- Na2Li2MgZnTe4 (Cm, #8): mBJ direction-averaged hole mass m_h (harmonic mean) 0.746 m₀
- SrBi2O4 (C2/m, #12), Bi-site Na (NaBi) (site 2 of 2), 1/8 substitution: LDA (remark: doubtful: the moment doesn't fit the electron count, so bands are partly filled on this k-mesh) computed largest energy gap near the Fermi level 2.212 eV, computed E_LUMO − E_HOMO 0.000 eV
- WRh2 (I4_1/amd, #141): rev-vdW-DF2 electronic density of states near the Fermi level (within about 0.4 eV) 0.764 states/eV per atom
- VO3 (C2/m), N substituting for O (site 4 of 6), 1 in 24: rVV10 substitutional energy 4.51 eV
- (110)-oriented MgPt2Al surface (P4/mmm, #123), d_slab = 6.1 Å: PBEsol workfunction 4.45 eV
- lanthanum iodide (Cmcm, #63), freestanding sheet, 2-layer-thick film: LDA EA 4.32 eV
- YZnGa3 (I4mm, #107): r2SCAN+SOC electronic density of states near the Fermi level (within about 0.2 eV) 0.202 states/eV per atom
- fergusonite YNbO4 (C2/c), Ag substituting for Nb, 1 in 4: HSE06 computed largest energy gap near the Fermi level 2.576 eV, computed E_LUMO − E_HOMO 2.219 eV [experiment: undoped YNbO4 (C2/c): optical gap 4.3 eV (luminescence excitation spectrum)]
- RbSr2BiO5 (Immm): MACE-MPA-0 (machine-learned potential) formation energy -2.06 eV atom⁻¹
- ZrMnZn4 (F-43m, #216), neutral interstitial O (O_i), 24-site supercell: vdW-DF-cx electronic density of states near the Fermi level (within about 0.4 eV) 0.523 states/eV per atom, degree of spin polarisation around E_F -29.70 %, net magnetic moment of the simulation cell (spin only) 5.968 μB, max. atomic spin moment m_s 2.645 μB
- KGdTe2 (R-3m, #166): r2SCAN cell volume per atom 36.3 A^3/atom [experiment: volume 35.66 Å³/atom (diffraction)]
- K2TeBr4I2 (I4/m), neutral I-on-Te antisite, 36-atom cell, from the pure elements: LDA (remark: doubtful: it includes the strain energy of another functional's geometry) defect formation energy 1.71 eV
- NbPd14Ag (P4/mmm, #123), Pd-site Pt (PtPd) (site 1 of 5), 1/28 substitution: PBEsol substitutional energy -0.09 eV
- C54 titanium disilicide (Fddd, #70), Ti-site Mg (MgTi), 12.5% Mg-doped: r2SCAN cell length a 4.782 Å, b lattice parameter 8.290 Å, c lattice constant 8.608 Å, mean dopant-site bond length (CN = 10) 2.782 Å, relative change in volume per atom 1.863 %
- Mg2La3In4 (C2/m), (010) surface, 7.4 Å film: r2SCAN+D3(BJ) workfunction 3.60 eV
- Zr4ZnGa (I422, #97), Ga-site Al (AlGa), 1/4 substitution: r2SCAN electronic density of states near the Fermi level (within about 0.4 eV) 0.900 states/eV per atom
- (010)-oriented indium sulfide surface (P2_1/m, #11), d_slab = 13.6 Å: PBEsol mean NN distance 2.480 Å, slab thickness between the outermost nuclei 12.49 Å, smallest interatomic separation 2.381 Å
- Nb6Ni7 (R-3m), (10-11) surface, 4.1 Å film: HSE06 (remark: doubtful: it includes the strain energy of another functional's geometry) E_surf 2.63 J/m²
- NaH2I (P2_1/m, #11): PET-MAD-S 1.6+D3(BJ) (machine-learned potential) (remark: doubtful) bulk modulus 10 GPa
- KSrBrI2 (Cmcm), S substituting for Br, 16.7% S: r2SCAN net magnetic moment of the simulation cell (spin only) 1 μB, max. atomic spin moment m_s 0.784 μB
- Ga8NP7 (R3, #146), neutral vacant P site (VP) (site 3 of 3), relative to the pure elements, supercell of 32 atoms: LDA (remark: doubtful: it includes the strain energy of another functional's geometry) defect formation energy 1.78 eV
- WAl5 (P6322), Ru substituting for W, 1 in 6: WC electronic density of states near the Fermi level (within about 0.4 eV) 0.226 states/eV per atom
- K2NiF4-type Ba2ZrO4: WC computed smallest valence-to-conduction band gap at the same k-point 3.156 eV
- La2Pd2Ge, (100) film, about 11 Å thick (on the ordered crystal's own axes): r2SCAN electronic density of states near the Fermi level (within about 0.2 eV) 0.508 states/eV per atom
- (001)-oriented V11Co surface (Immm, #71), d_slab = 18.4 Å: r2SCAN+rVV10 computed bandgap energy 0.00 eV
- Y4SnSbSe2 (P2/m, #10): r2SCAN electronic density of states near the Fermi level (within about 0.4 eV) 0.267 states/eV per atom, G_Hill 41.68 GPa, isotropic Young's modulus in the Voigt–Reuss–Hill (VRH) scheme 103.4 GPa, ν (Hill average) 0.240, speed of sound (longitudinal, polycrystalline) 4.602 km s⁻¹, transverse wave speed c_T in a polycrystalline solid 2.691 km s⁻¹
- AuAg5Zn6 (Cmmm), Al substituting for Zn (next to 6 Ag and 2 Au), 1 in 18: HSE06 electronic density of states near the Fermi level (within about 0.4 eV) 0.213 states/eV per atom
- AlIn2GaP3Sb (Pm, #6): SevenNet-0 (machine-learned potential) G_Hill 22.01 GPa, isotropic Young's modulus in the Voigt–Reuss–Hill (VRH) scheme 58.25 GPa, largest normal-mode wavenumber at the simulation cell's Brillouin-zone center 369.1 cm-1, mixing energy relative to In3GaP3Sb and Al3GaP3Sb in the Amm2 structure 8.167 meV per atom, ν (Hill average) 0.323, Vickers hardness predicted by an empirical model 3.324 GPa
- HfPtSi (Pnma, #62), Pt-site Fe (FePt), 1/8 substitution: r2SCAN substitutional energy 1.53 eV
- BaMg2Ag2Ga2 (R-3m): optB88-vdW (remark: doubtful: it includes the strain energy of another functional's geometry) formation energy -0.28 eV atom⁻¹
- chalcopyrite silver gallium sulfide (I-42d, #122), Ag-site Pd (PdAg), 25% Pd-doped: r2SCAN+rVV10 (remark: doubtful) computed largest energy gap near the Fermi level 0.498 eV [experiment: undoped AgGaS2 (I-42d): band gap 2.76 eV (298 K)]
- (11-20)-oriented Sc4SnC2Se surface (P-6m2, #187), d_slab = 8.5 Å: mTASK computed smallest valence-to-conduction band gap at the same k-point 0.567 eV